compound, symmetry, case, method, remark, result, experiment
La3YO6, Cm, -, r2SCAN, doubtful, hole conductivity effective mass (directional harmonic mean) 2.187 mₑ, -
Sc2O3, R-3c, -, PBEsol, -, volume 11.5 Å³ per atom, Sc2O3 (Ia-3): volume 11.80 Å³/atom (diffraction)
β-MgPd3, No. 221, -, AM05, doubtful, Fermi-surface average of v_F 3.292 10⁵ m/s, -
Al3 Ga5 Se8, No. 156, -, PBE+D3(BJ), -, hole conductivity effective mass (directional harmonic mean) 0.312 mₑ, -
Bi3 Cl3 Pt4 Tl2, -, nanosheet, r2SCAN, doubtful, electron affinity χ 3.67 eV, -
O6 Sn1 Sr2 Ti1, No. 123, -, PBEsol, -, cell parameter a 3.986 angstrom; c 7.935 angstrom; crystal density 5.767 g cm⁻³; average nearest-neighbor distance 2.121 angstrom, -
Al1 Ge2 O6 Ta1, No. 123, -, PBEsol, -, formation energy -2.06 eV atom⁻¹, -
Al1 B5 N6, No. 156, [1-100] axis strained uniaxially by +1%, PBE+D3, -, theoretical E_g 3.32 eV, -